formula  space group  method  atomic volume [Å³ per atom]  lab value
calcium metaplumbate  Pnma  r²SCAN  13.7  -
Ti6GaAl  P-6m2  PBE  16.5  -
potassium thioantimonate  I-43m  r²SCAN  29.2  K3SbS4 (Cmc21): volume = 29.12 Å³/atom (diffraction)
RbNa2CuSe2  I4/mmm  r²SCAN+rVV10  29.6  -
LaNF  C2/m  r²SCAN+rVV10  15.3  -
zinc telluride  P63/mmc  PBE  24.2  ZnTe (F-43m): volume = 28.22 Å³/atom (diffraction)
HfNiSn  P-62c  PBE  17.8  HfNiSn (F-43m): volume = 18.77 Å³/atom (diffraction)
Cs2CaCl4  I4/mmm  r²SCAN0  35.6  -